1. Ta$_5$Ir$_4$Pd [P4/mmm]: optPBE-vdW ΔH$_f$ -0.54 eV atom⁻¹
2. Hf$_3$VRh$_4$ [I4/mmm]: DFT (PBEsol) ΔH$_f$ -0.65 eV atom⁻¹
3. Ba3MoO6 [C2/m]: r²SCAN+rVV10 (remark: doubtful: it includes the strain energy of another functional's geometry) ΔH$_f$ -2.89 eV atom⁻¹
4. Nb$_2$Pd$_3$Pt$_3$ [Pmmm]: DFT (PBEsol) ΔH$_f$ -0.59 eV atom⁻¹
5. palmierite-type Ba$_3$Nb$_2$O$_8$: optB88-vdW (remark: doubtful: it includes the strain energy of another functional's geometry) ΔH$_f$ -3.30 eV atom⁻¹
6. Ti$_3$Sn [Cmcm]: r2SCAN meta-GGA ΔH$_f$ -0.33 eV atom⁻¹
7. SiZrTi2O8 [P422]: HSE06 hybrid DFT (remark: doubtful: it includes the strain energy of another functional's geometry) ΔH$_f$ -2.79 eV atom⁻¹
8. C$_4$H$_5$BrAtN$_3$ [P$\bar{1}$]: r²SCAN+D3(BJ) ΔH$_f$ -0.15 eV atom⁻¹
9. CrSn [P2$_1$3]: r2SCAN meta-GGA (remark: not the ground state; doubtful) ΔH$_f$ 0.25 eV atom⁻¹
10. Li2HgSiSe4 [Aem2]: HSE06 hybrid DFT ΔH$_f$ -0.83 eV atom⁻¹
11. Fe7Pt [P4/mmm]: OFR2 ΔH$_f$ -0.05 eV atom⁻¹
12. BeSiSb2 [Amm2]: r2SCAN meta-GGA ΔH$_f$ 0.10 eV atom⁻¹
13. Zn$_5$Te$_2$SSe$_2$ [P1], P1 ordered phase, 50% dissimilar pairs: r2SCAN meta-GGA ΔH$_f$ -0.74 eV atom⁻¹
14. Hf$_2$Zn$_3$Al$_3$ [Pmmm]: MS0 (remark: doubtful: it includes the strain energy of another functional's geometry) ΔH$_f$ -0.39 eV atom⁻¹; vs lab value: Hf2Zn3Al3 (alloy, Pm-3m): formation enthalpy -360.8 kJ/mol, or -0.4674 eV/atom (300 K, direct drop calorimetry)
15. CaPdF$_5$ [Immm]: BEEF-vdW (remark: doubtful: it includes the strain energy of another functional's geometry) ΔH$_f$ -2.48 eV atom⁻¹
16. RuRh$_2$Ga$_3$ [P4/mmm]: r2SCAN meta-GGA ΔH$_f$ -0.63 eV atom⁻¹